Simulation summary

compound  symmetry  method  volume [Å³/atom]  measured
LuYO2(O2)  Cm  HSE06  12.5  -
tetragonal LiTcSn4  I4/mcm, no. 140  r2SCAN+rVV10  20.9  -
orthorhombic Ca2CdP2  Cmc21, no. 36  optB86b-vdW  23.2  volume = 23.95 Å³/atom (296 K, diffraction)
orthorhombic Pd2Te  Pnma, no. 62  r2SCAN  19.0  -
monoclinic Ga4SiO8  C2/m, no. 12  HSE06  10.5  -
zinc-blende PbTe  F-43m  HSEsol  46.7  PbTe (Fm-3m): volume = 33.36 Å³/atom (120 K, diffraction)
rock salt ThP  -  r2SCAN  25.3  volume = 24.69 Å³/atom (diffraction)
cubic Gd3Ni6Sn2  Im-3m, no. 229  r2SCAN  17.4  -